We ran r2SCAN on Ir2CuAl [P3m1] and found that its compression modulus is 237 GPa.

We ran PBEsol on rutile-type magnesium hydride (+1% strain applied along the [110] axis) and found that its compression modulus is 50 GPa. When unstrained MgH2 (P42/mnm) is measured, the bulk modulus is 43 GPa (give or take 2, at room temperature).

We ran r2SCAN on C<sub>2</sub>HfTi [P4/mmm, #123] and found that its compression modulus is 247 GPa.

We ran PBEsol on YAlN2 [P3m1] (-1.5% biaxial strain in the (0001) plane) and found that its compression modulus is 145 GPa.

When OSeZn<sub>2</sub> [P-4m2, #115] is calculated with PET-OMAD-S (machine-learned potential), the compression modulus is 91 GPa.

When La<sub>3</sub>NSc [Pm-3m, #221] is calculated with PBEsol, the compression modulus is 61 GPa.

We ran PBEsol on AgAl<sub>3</sub> [Cmmm, #65] and found that its compression modulus is 93 GPa.

We ran PBEsol on SSr<sub>4</sub>Te<sub>3</sub> [Pm-3m, #221] and found that its compression modulus is 38 GPa.

When palladium [Fm-3m, #225] is calculated with PBEsol, the compression modulus is 204 GPa. Experiment gives it a bulk modulus of 195 GPa (corrected for zero-point effects).

When CsCl-type FeTi is calculated with PET-OMAD-S (machine-learned potential), the compression modulus is 186 GPa.

When cubic boron arsenide [F-43m, #216] is calculated with PBEsol, the compression modulus is 141 GPa. In experiments on it, the bulk modulus is 148 GPa (cubic).

When LiYS2 [R-3m] is calculated with PBEsol, the compression modulus is 53 GPa.

When Li2PdIn [F-43m] is calculated with PET-OMAD-S (machine-learned potential), the compression modulus is 65 GPa.

We ran PBEsol on PtSb [P6<sub>3</sub>/mmc, #194] (with the lattice vectors of NiSb) and found that its compression modulus is 358 GPa.

We ran PET-OMAD-S (machine-learned potential) on TaMo3 [Cmmm] and found that its compression modulus is 239 GPa.

We ran PBEsol on BeS<sub>2</sub>Zn [P3m1, #156] and found that its compression modulus is 85 GPa.